Task: estimate the PBE0 result for Sr$_2$PbAl$_3$Ge$_3$H$_3$ in R3.
Answer: calculated E$_{gap}$ 1.54 eV

Task: estimate the PBE+D3(BJ) result for BiInSe2Te in R3m.
Answer: lattice parameter a 4.155 angstrom, c-axis lattice parameter 28.44 angstrom, density ρ 7.139 g/cc, average nearest-neighbor distance 2.851 angstrom and average spacing between adjacent layers 9.481 angstrom

Q: What does PBE give for Hf$_5$ZrN$_6$ in P$\bar{6}$2m?
A: The formation enthalpy is -1.64 eV per atom.

Q: What does HSE06 give for a 2D slab of TiVP$_2$Te$_6$ in C2 (1 layer thick)?
A: The largest local magnetic moment (spin contribution) is 2.477 Bohr magnetons.

Q: What does PBE0 give for GeSi$_2$ in P3m1?
A: The calculated maximum gap around the Fermi energy is 1.802 eV and the calculated energy gap between occupied and unoccupied states is 1.802 eV.

Task: estimate the PBEsol result for a (11$\bar{2}$0)-oriented surface of Pb$_3$SSe$_2$ in P$\bar{3}$m1 (film 8.7 angstroms in thickness) (remark: doubtful: it includes the strain energy of another functional's geometry).
Answer: E$_{surf}$ 0.44 J m-2

Q: What does PET-OMAD-S (machine-learned potential) give for Nb$_2$AsP in Pmm2?
A: The bulk modulus B$_0$ is 166 GPa.

Task: estimate the MACE-MPA-0 (machine-learned potential) result for a (0001)-oriented surface of hcp lanthanum metal (film 14.9 angstroms in thickness).
Answer: E$_{surf}$ 0.59 J m-2

Q: What does PBEsol give for FeNiP in P-62m?
A: The electronic density of states near the Fermi level (within about 0.4 eV) is 0.625 states/eV per atom, the spin polarization around the Fermi energy is -52.73 % and the largest local magnetic moment (spin contribution) is 1.269 Bohr magnetons.

Task: estimate the PBEsol result for a 2D slab of MoReS$_4$ in Pmmn (1 layer thick).
Answer: workfunction 4.54 eV

Q: What does PBEsol give for Pb2HfTiO6 in P4mm?
A: The formation enthalpy is -2.54 eV per atom.

Task: estimate the vdW-DF result for a 2D slab of SiGe$_3$H.
Answer: electron affinity 3.97 eV

Q: What does AM05 give for a (010)-oriented surface of MgSnO$_2$ in P2$_1$/m (film 5.3 angstroms in thickness)?
A: The electron affinity is 2.73 eV.

Q: What does PBE give for BeZn$_3$S$_4$ in P$\bar{4}$3m?
A: The volume per atom is 18.6 Å³ per atom.

Q: What does PBE give for In$_2$SeS in Pmn2$_1$?
A: The average electron effective mass is 0.32 mₑ.

Task: estimate the PBE result for a N$_{\mathrm{O}}$ center in Ba$_2$ZrTiO$_6$ in Fm$\bar{3}$m (8.33% N substitution).
Answer: calculated maximum gap around the Fermi energy 1.194 eV and calculated energy gap between occupied and unoccupied states 0.000 eV
Experimentally, undoped Ba2ZrTiO6 (alloy, Pm-3m) has a band gap of 3.3 eV (diffuse reflectance).

Q: What does PBEsol give for SnGeSi$_2$O$_8$ in Pmmm?
A: The bulk modulus B$_0$ is 244 GPa.

Task: estimate the LDA result for a (010)-oriented surface of Pt$_2$S$_2$SeTe in Cm (film 3.8 angstroms in thickness).
Answer: E$_{surf}$ 0.79 J m-2

Q: What does PBE0@PBE give for a neutral N vacancy (site 1 of 4) in alpha-Si3N4 in P31c (28-atom cell)?
A: The calculated maximum gap around the Fermi energy is 1.926 eV, the calculated energy gap between occupied and unoccupied states is 1.893 eV, the net spin magnetisation per cell is 1 Bohr magnetons and the largest local magnetic moment (spin contribution) is 0.208 Bohr magnetons.
Measurements on undoped Si3N4 (P31c) find an optical gap of 5.6 eV (powder, diffuse reflectance edge).

Q: What does PBEsol give for a neutral S interstitial in Al4GeSiS10 in Pmn21 (32-atom cell)?
A: The calculated maximum gap around the Fermi energy is 1.168 eV and the calculated energy gap between occupied and unoccupied states is 1.168 eV.

Q: What does PBEsol give for a (101)-oriented surface of CuAl2-type iron distannide (film 10.2 angstroms in thickness) (remark: not the ground state)?
A: The E$_{surf}$ is 0.93 J m-2.

Task: estimate the PBE+D3(BJ) result for Cd substituting for Ga in TlGaSeTe in P-6m2 (1 in 8) (remark: doubtful).
Answer: net spin magnetisation per cell 0.307 Bohr magnetons and largest local magnetic moment (spin contribution) 0.013 Bohr magnetons

Task: estimate the PBEsol result for Mg4Sn3SiN8 in P3m1.
Answer: volume per atom 13.1 Å³ per atom

Q: What does MACE-MPA-0 (machine-learned potential) give for a neutral V$_{\mathrm{Si}}$ center (site 3 of 8) in HfTi$_7$Si$_8$ in Pm (relative to the pure elements, supercell of 32 atoms)?
A: The formation enthalpy is 2.16 eV.